## vanadium triiodide (P6<sub>3</sub>/mcm)
r2SCAN+U+rVV10 results
remark: the magnetic order is undecided
maximum local magnetic moment: 2.01 Bohr magnetons
spontaneous magnetization: 0.00 T
energy gain of the FM state over the most stable alternative spin configuration: -1 meV per magnetic atom
expt.: VI3 (R-3): saturation moment per atom 0.3 μB (magnetization)

## LaMn<sub>3</sub>AlN<sub>4</sub> (P4<sub>2</sub>/m)
HSE06 results
maximum local magnetic moment: 3.77 Bohr magnetons
spontaneous magnetization: 0.00 T

## Mn<sub>3</sub>GeTe (P4/nmm)
r2SCAN+rVV10 results
maximum local magnetic moment: 4.02 Bohr magnetons
spontaneous magnetization: 0.00 T
energy gain of the FM state over the most stable alternative spin configuration: -312 meV per magnetic atom

## VNi<sub>3</sub>P<sub>3</sub> (Pnma)
r2SCAN+rVV10 results
maximum local magnetic moment: 0.66 Bohr magnetons
spontaneous magnetization: 0.00 T
spin polarization ratio at the Fermi energy (absolute value): 0.00 %
energy gain of the FM state over the most stable alternative spin configuration: -12 meV per magnetic atom

## HoCdMnScO<sub>6</sub> (P2<sub>1</sub>/c)
r2SCAN+U results
remark: 4f moments left out
maximum local magnetic moment: 2.60 Bohr magnetons
spontaneous magnetization: 0.00 T
energy gain of the FM state over the most stable alternative spin configuration: -3 meV per magnetic atom

## Fe2Ti6O15 (Pmm2)
r2SCAN+U results
maximum local magnetic moment: 3.99 Bohr magnetons
spontaneous magnetization: 0.00 T
energy gain of the FM state over the most stable alternative spin configuration: -164.3 meV per magnetic atom

## Zn<sub>2</sub>RhO<sub>4</sub> (Imma)
r2SCAN results
maximum local magnetic moment: 0.45 Bohr magnetons
spontaneous magnetization: 0.15 T
energy gain of the FM state over the most stable alternative spin configuration: 9 meV per magnetic atom

## Al<sub>2</sub>RuVO<sub>6</sub> (P1)
r2SCAN+U results
remark: the magnetic order is undecided
maximum local magnetic moment: 1.35 Bohr magnetons
spontaneous magnetization: 0.00 T

## CuTaWO<sub>7</sub> (P2<sub>1</sub>)
r2SCAN+rVV10 results
maximum local magnetic moment: 0.70 Bohr magnetons
spontaneous magnetization: 0.00 T
energy gain of the FM state over the most stable alternative spin configuration: -4 meV per magnetic atom

## Sr<sub>2</sub>NiSi (R3m)
r2SCAN+rVV10 results
remark: the magnetic order is undecided
maximum local magnetic moment: 0.13 Bohr magnetons
spontaneous magnetization: 0.02 T
spin polarization ratio at the Fermi energy (absolute value): 11 %
energy gain of the FM state over the most stable alternative spin configuration: 1 meV per magnetic atom

## dicobalt germanide (Fmmm)
r2SCAN results
remark: the magnetic order is undecided
maximum local magnetic moment: 1.50 Bohr magnetons
spontaneous magnetization: 0.00 T
spin polarization ratio at the Fermi energy (absolute value): 0.00 %
energy gain of the FM state over the most stable alternative spin configuration: -1.5 meV per magnetic atom

## K<sub>2</sub>Fe<sub>2</sub>O(BO<sub>3</sub>)<sub>2</sub> (P321)
r2SCAN+U+rVV10 results
maximum local magnetic moment: 3.70 Bohr magnetons
spontaneous magnetization: 0.00 T
energy gain of the FM state over the most stable alternative spin configuration: -142 meV per magnetic atom

## Mn5Te8 (F-43m)
r2SCAN results
maximum local magnetic moment: 4.20 Bohr magnetons
spontaneous magnetization: 0.60 T
spin polarization ratio at the Fermi energy (absolute value): 100 %
energy gain of the FM state over the most stable alternative spin configuration: 25 meV per magnetic atom

## CuIn<sub>2</sub>GeO<sub>6</sub> (P2<sub>1</sub>)
r2SCAN results
remark: the magnetic order is undecided
maximum local magnetic moment: 0.66 Bohr magnetons
spontaneous magnetization: 0.03 T
energy gain of the FM state over the most stable alternative spin configuration: -8 meV per magnetic atom

## CoWN2 (P63/mmc)
r2SCAN results
maximum local magnetic moment: 2.27 Bohr magnetons
spontaneous magnetization: 0.00 T
spin polarization ratio at the Fermi energy (absolute value): 0.00 %
energy gain of the FM state over the most stable alternative spin configuration: -71.1 meV per magnetic atom

## Cu<sub>8</sub>GeSi<sub>3</sub>O<sub>16</sub> (P-4m2)
r2SCAN+U results
maximum local magnetic moment: 0.72 Bohr magnetons
spontaneous magnetization: 0.00 T
energy gain of the FM state over the most stable alternative spin configuration: -11 meV per magnetic atom

## MnCo2CuInSi (R3m)
r2SCAN results
remark: the magnetic order is undecided
maximum local magnetic moment: 3.42 Bohr magnetons
spontaneous magnetization: 0.00 T
spin polarization ratio at the Fermi energy (absolute value): 0.00 %
energy gain of the FM state over the most stable alternative spin configuration: -4 meV per magnetic atom

## Cr2Se3 (C2/c)
r2SCAN+rVV10 results
remark: the magnetic order is undecided
maximum local magnetic moment: 3.04 Bohr magnetons
spontaneous magnetization: 0.70 T
spin polarization ratio at the Fermi energy (absolute value): 100 %
energy gain of the FM state over the most stable alternative spin configuration: 2.7 meV per magnetic atom
expt.: Cr2Se3 (R-3): ordered moment 2.6 μB (for Cr, 6.5 K, quoted from the magnetic structure study of Adachi et al.)

## Cu2Fe2WS5 (P1)
r2SCAN+rVV10 results
maximum local magnetic moment: 3.22 Bohr magnetons
spontaneous magnetization: 0.00 T
spin polarization ratio at the Fermi energy (absolute value): 0.00 %
energy gain of the FM state over the most stable alternative spin configuration: -108 meV per magnetic atom

## Mn<sub>2</sub>Au<sub>3</sub>Sb<sub>3</sub> (C2/m)
r2SCAN+rVV10 results
maximum local magnetic moment: 4.02 Bohr magnetons
spontaneous magnetization: 0.00 T
spin polarization ratio at the Fermi energy (absolute value): 0.00 %
energy gain of the FM state over the most stable alternative spin configuration: -19 meV per magnetic atom

## AgFeF<sub>5</sub> (P-1)
r2SCAN+U results
maximum local magnetic moment: 4.02 Bohr magnetons
spontaneous magnetization: 0.00 T
energy gain of the FM state over the most stable alternative spin configuration: -25 meV per magnetic atom

## Ni3NbO6 (P2/c)
r2SCAN+U results
remark: the magnetic order is undecided
maximum local magnetic moment: 1.71 Bohr magnetons
spontaneous magnetization: 0.11 T
energy gain of the FM state over the most stable alternative spin configuration: -38.2 meV per magnetic atom

## Ta<sub>2</sub>Mn<sub>3</sub>Fe (Cmcm)
r2SCAN results
maximum local magnetic moment: 2.25 Bohr magnetons
spontaneous magnetization: 0.25 T
spin polarization ratio at the Fermi energy (absolute value): 30 %
energy gain of the FM state over the most stable alternative spin configuration: -36 meV per magnetic atom

## Au<sub>2</sub>VSb (I4/mmm)
r2SCAN+rVV10 results
maximum local magnetic moment: 2.60 Bohr magnetons
spontaneous magnetization: 0.00 T
spin polarization ratio at the Fermi energy (absolute value): 0.00 %
energy gain of the FM state over the most stable alternative spin configuration: -45 meV per magnetic atom

## V<sub>11</sub>Fe<sub>6</sub>B<sub>2</sub> (Cmmm)
r2SCAN results
remark: the magnetic order is undecided
maximum local magnetic moment: 2.58 Bohr magnetons
spontaneous magnetization: 0.00 T
spin polarization ratio at the Fermi energy (absolute value): 0.00 %

## SrMnZr<sub>2</sub>O<sub>6</sub> (R3)
r2SCAN+U results
maximum local magnetic moment: 4.29 Bohr magnetons
spontaneous magnetization: 0.00 T
energy gain of the FM state over the most stable alternative spin configuration: -3 meV per magnetic atom

## Re<sub>2</sub>MnB<sub>2</sub> (P-3m1)
r2SCAN results
maximum local magnetic moment: 3.41 Bohr magnetons
spontaneous magnetization: 0.00 T
spin polarization ratio at the Fermi energy (absolute value): 0.00 %
energy gain of the FM state over the most stable alternative spin configuration: -48 meV per magnetic atom

## UCo (Fd-3m)
r2SCAN results
maximum local magnetic moment: 1.15 Bohr magnetons
spontaneous magnetization: 0.39 T
spin polarization ratio at the Fermi energy (absolute value): 95 %

## RhSbTeO<sub>6</sub> (P2<sub>1</sub>)
r2SCAN+rVV10 results
maximum local magnetic moment: 0.18 Bohr magnetons
spontaneous magnetization: 0.00 T
spin polarization ratio at the Fermi energy (absolute value): 0.00 %
energy gain of the FM state over the most stable alternative spin configuration: -4 meV per magnetic atom

## Ti3Ta3Mn6Ge5Si (P-62m)
r2SCAN results
maximum local magnetic moment: 3.11 Bohr magnetons
spontaneous magnetization: 0.00 T
spin polarization ratio at the Fermi energy (absolute value): 0.00 %
energy gain of the FM state over the most stable alternative spin configuration: -5 meV per magnetic atom

## Ba3Mn4Hg2As4 (I4/mmm)
r2SCAN results
maximum local magnetic moment: 3.94 Bohr magnetons
spontaneous magnetization: 0.00 T
spin polarization ratio at the Fermi energy (absolute value): 0.00 %
energy gain of the FM state over the most stable alternative spin configuration: -365 meV per magnetic atom

## CrFe<sub>3</sub>Al<sub>8</sub> (P4<sub>2</sub>/mnm)
r2SCAN results
remark: the magnetic order is undecided
maximum local magnetic moment: 2.87 Bohr magnetons
spontaneous magnetization: 0.07 T
spin polarization ratio at the Fermi energy (absolute value): 40 %